Simulation summary

Within r2SCAN+U, nickel aluminate (NiAl₂O₄) [Pnma, No. 62] is found to have a V/N of 9.4 Å³ per atom.
Within HSE, Cu₃AsSe₂S₂ [C2, No. 5] is found to have a theoretical VBM–CBM gap of 0.25 eV.
Within LDA, Hf₂B₃ (hafnium boride) [Cmcm, No. 63] is found to have a V/N of 10.6 Å³ per atom.
Within r²SCAN, the (130) face of Tb₄HgS₂ (terbium mercury sulfide) [Cmcm, No. 63] (remark: on (130), next to Tb) is found to have a r²SCAN barrier height ΔE‡ for dissociating adsorbed NH₃ of 0.74 eV, a final-state energy for NH₃ dissociation onto adjacent sites (r2SCAN) of -2.12 eV and an E_TS for NH₃ dissociation in r2SCAN of -0.294 eV.
GaSb₂Te₂Cl₄ [P-1, No. 2] was studied in r2SCAN+rVV10, where its V/N equals 30.6 Å³ per atom. In experiments on it, the volume is 30.49 Å³/atom (123 K, diffraction).
Within HSE, Cs₂SiSe₄ [C2/m, No. 12] is found to have a theoretical direct band gap of 2.98 eV and a bandgap calculated with spin–orbit coupling (SOC) of 2.91 eV.
A neutral tantalum vacancy (V_Ta) in Sc-Ta-Ru compound ScTaRu₂ [Fm-3m, No. 225] was studied in r2SCAN with the RPA's correction, where its RPA-corrected tantalum vacancy formation energy equals 4.25 eV.
Within r2SCAN+rVV10, the (11-20) surface of HgGa4Sb4Te [R3m] is found to have an electron affinity χ from a semilocal functional of 4.45 eV and a semilocal ionization energy of 4.67 eV.
Within HSE, rock-salt BaO [Fm-3m] is found to have a theoretical direct band gap of 3.30 eV, a density ρ of 6.02 g/cm^3 and a signed distance to the hull of all other phases (positive above) of -498 meV per atom. In the lab, it shows a smallest direct gap of 3.98 eV (NaCl type, single crystal, 2 K, direct gap at X point) and a density of 6.001 g/cm³ (rock salt, 296 K, X-ray density).
Within HSE, gadolinium oxyselenide (Gd₂O₂Se) [P-3m1, No. 164] is found to have a theoretical direct band gap of 3.36 eV and a bandgap calculated with spin–orbit coupling (SOC) of 3.06 eV. In experiments on it, the band gap is 3.6 eV (powder).
The (103) face of Zr-Rh-Cu compound ZrRhCu [Pnma, No. 62] was studied in r²SCAN, where its electron work function equals 3.92 eV.
ZnInSiAs₃ [Cm, No. 8] was studied in r2SCAN+rVV10, where its V/N equals 23.4 Å³ per atom.
The (100) face of Bi₈Al₇Cr(BO₃)₁₆ [P1, No. 1] was studied in r²SCAN, where its surface energy per unit area equals 0.98 J m-2.
Within HSE, TbWB4 [Pbam] (remark: 4f levels left out) is found to have a theoretical VBM–CBM gap of 0.37 eV.
Within r2SCAN+U, Li₁₂Fe₃Ge(HPO₄)₄(PO₄)₄ [P-1, No. 2] is found to have a shear modulus of 39 GPa and a modulus of elasticity in tension of 99 GPa.
Within r2SCAN+U, CaLaCrMoO6 [Pc] is found to have a shear modulus of 85 GPa and a modulus of elasticity in tension of 220 GPa.
Y₄AgSe₃ (yttrium silver selenide) [R-3m, No. 166] was studied in r2SCAN+rVV10, where its density ρ equals 5.99 g/cm^3, its signed distance to the hull of all other phases (positive above) equals 36 meV per atom, its cohesive energy of the solid equals 5.16 eV atom⁻¹ and its electronic DOS g(E_F) equals 0.42 per eV per atom.
the Mg-Zr compound Mg₈Zr [I4/mmm, No. 139] was studied in r2SCAN+rVV10, where its density ρ equals 2.38 g/cm^3, its signed distance to the hull of all other phases (positive above) equals 50 meV per atom, its cohesive energy of the solid equals 2.23 eV atom⁻¹ and its electronic DOS g(E_F) equals 0.54 per eV per atom.
Within r2SCAN+rVV10, Er₂CdS₄ (erbium cadmium sulfide) [Fd-3m, No. 227] is found to have a shear modulus of 24 GPa and a modulus of elasticity in tension of 66 GPa.
Within r²SCAN, Mg5SeS4 [I4/mmm] is found to have an electron DOS mass of 0.72 m_0, a hole density-of-states effective mass of 3.13 m_0, a minimum energy separation to the next conduction band for states near the CBM of 0.19 eV, an effective electron mass m_n* in the direction of lowest mass of 0.36 m_0, a m*_e along the heaviest axis of 0.37 m_0 and a splitting between the spin-up and spin-down conduction band minima of 0.00 eV.
Within r2SCAN+rVV10, Li₂Tl₂GeTe₄ [Ibam, No. 72] is found to have a compression modulus of 20 GPa.
Pd₁₅P₂ (palladium phosphide) [R-3, No. 148] was studied in r²SCAN, where its E_f equals -0.27 eV atom⁻¹.
Gd3ZnO [Pm-3m] was studied in r²SCAN, where its E_f equals -1.31 eV atom⁻¹.
Sr₁₆Rh₈Ta₇AsO₄₈ [I4/m, No. 87] was studied in r2SCANh, where its bandgap calculated with spin–orbit coupling (SOC) equals 1.89 eV, its density ρ equals 7.31 g/cm^3 and its signed distance to the hull of all other phases (positive above) equals 24 meV per atom.